Simulation summary

| Compound | Symmetry | Functional | Result | observed |
|---|---|---|---|---|
| K3Cd2Cl7 | I4/mmm | r²SCAN + SOC | spin splitting ΔE_VB 0.00 meV; coefficient α of the SOC-induced valence-band spin splitting 0.00 eV Å; conduction-electron spin splitting 0.00 meV; spin-splitting coefficient α_CB 0.00 eV Å | - |
| TiFeIr2 | P4/mmm, tetragonal | r2SCAN | ρλ product along the least favorable axis 14.3 ×10⁻¹⁶ Ω m² | - |
| KAuNpS3 | Cmcm, orthorhombic | r²SCAN+rVV10 | energy above the ground-state hull 0.0 meV per atom; cohesive energy E_c 4.52 eV/atom; ρ_calc 6.50 g/cm^3; spin-orbit-corrected formation energy per atom -1.366 eV/atom | - |
| MgNiSn4 | I4/mcm | r2SCAN | average Bader volume per Mg atom 7.2 Å³; average Bader volume per Ni atom 15.7 Å³; average Bader volume per Sn atom 27.9 Å³ | - |
| ZrPd6Cu5 | Cmmm, orthorhombic | r2SCAN | average Bader volume per Zr atom 12.0 Å³; average Bader volume per Pd atom 16.4 Å³; average Bader volume per Cu atom 11.6 Å³ | - |
| ordered SnSe0.2S0.8 | C2/m, monoclinic | HSE06 | theoretical band gap E_g 0.00 eV | SnSe0.2S0.8 (alloy, orthorhombic, Pnma): smallest direct gap 1.2 eV (film, UV-Vis transmission) |
| Mn2Ni3Pt2 | C2/m, monoclinic | r2SCAN | number of electrons in occupied 3d states per Mn atom 5.5; DOS-weighted average of E − E_F over occupied Mn 3d states -3.08 eV; number of electrons in occupied 3d states per Ni atom 8.8; DOS-weighted average of E − E_F over occupied Ni 3d states -1.76 eV; number of electrons in occupied 5d states per Pt atom 9.1; DOS-weighted average of E − E_F over occupied Pt 5d states -3.88 eV | - |
| Sr3CrNb2O9 | P-3m1, trigonal | r²SCAN+U | E_f -3.14 eV/atom | - |